First-principles data

| compound | space group | case | functional | remark | calculated band gap [eV] | observed |
|---|---|---|---|---|---|---|
| Cu2BaSe2(010) surface | Pnma, #62 | 8.3 Å thin film | DFT-r2SCAN | - | 1.2 | bulk Cu2BaSe2 (Pnma): band gap = 1.63 eV (diffuse reflectance) |
| Sn2Sc6O(111) surface | Fm-3m, #225 | 20.5 Å thin film | MS-PBEl | - | 0.0 | - |
| TiTa2Te4 | C2/m | - | PBEsol+DMFT | - | 0.0 | - |
| MgRuAs | P-62m | (10-10) surface, 5.8 Å film | HSE12 | - | 0.0 | - |
| CuInO3 | R3m | (11-20) surface, 10.2 Å film | OFR2 | doubtful: the cells may differ in a second way, such as a distortion that only some of them made, so their differences needn't come from the stated change | 0.2 | - |
| TaYbO4(010) surface | P2/c, #13 | 5.3 Å thin film | DFT-PBEsol | 4f levels left out | 4.7 | - |
| GaV4GeC2 | P-6m2, #187 | - | HSE12 | - | 0.0 | - |
| PdRh2Mg6(0001) surface | P-3m1, #164 | 16.9 Å thin film | WC | - | 0.0 | - |
| NbN(110) surface | I4_1md, #109 | 4.1 Å thin film | DFT-PBEsol | - | 0.0 | bulk NbN (phase not stated): band gap = 0 eV (a metal, no gap) |
| Y3Ru2Au | P4/mmm | (110) surface, 12.0 Å film | HISS | - | 0.0 | - |
| PdNa2Cl6 | R-3, #148 | 2D slab, 3-layer slab | r2SCAN+D3(BJ) | - | 1.9 | - |
| NbTa6 | R-3, #148 | - | HSE12s | - | 0.0 | - |
| Sn2AgAs3(010) surface | Cc, #9 | 12.8 Å thin film | DFT-HSE06 | - | 0.2 | - |
| WNb6 | C2/m | - | DFT-r2SCAN | - | 0.0 | - |
| PtB | P-3m1 | (11-20) surface, 4.6 Å film | DFT-HSE06 | - | 0.0 | - |
| RuW2Ta3(110) surface | P4/mmm, #123 | 4.5 Å thin film | DFT-HSE06 | - | 0.0 | - |
| InScS2(11-20) surface | P6_3/mmc, #194 | 3.7 Å thin film | DFT-PBEsol | - | 1.9 | - |
| Cd2Ge2AsP3 | C2, #5 | - | DFT (LDA) | - | 0.5 | - |
| SnGe3 | Imm2 | (010) surface, 13.7 Å film, hydrogen-capped | DFT-HSE06 | doubtful | 0.2 | - |
| Pd2BaGe(11-20) surface | P6_3/mmc, #194 | 8.8 Å thin film | DFT-HSE06 | - | 0.0 | - |
| IrGe | Pnma | (110) surface, 6.0 Å film | DFT-PBEsol | - | 0.0 | bulk IrGe (B13, MnP type, Pnma): band gap = 0 eV (a metal, no gap) |
| AuFeSb4(010) surface | P2_1/c, #14 | 12.8 Å thin film | DFT (LDA) | - | 0.0 | - |
| Rh4FeSi2(10-11) surface | R-3m, #166 | 6.9 Å thin film | rMS-RPBEl | - | 0.0 | - |
| Mn2Nb Laves phase(10-10) surface | - | 12.4 Å thin film | DFT-PBEsol | - | 0.0 | - |
| Ba3SnN | P63/mmc | - | rev-vdW-DF2 | - | 0.0 | - |
| MnMg2Br6 | P-31m, #162 | - | evGW0@r2SCAN | - | 5.9 | - |
| CoCl3 | R-3, #148 | 2D slab, 2-layer slab | HSE12s | - | 3.8 | - |
| Sn3Pb3SeTe5 | P2/m, #10 | - | MS2 | - | 0.0 | - |
| RbSbTe2 | R3m, #160 | - | GW (G0W0@PBEsol) | - | 1.1 | - |
| RhTa8(100) surface | I4/mmm, #139 | 9.7 Å thin film | DFT-r2SCAN | - | 0.0 | - |
| RuTlTeO6 | P312 | (11-20) surface, 5.3 Å film | HISS | doubtful | 1.4 | - |
| CaZrO3 | R3c | - | HSEsol | - | 6.0 | - |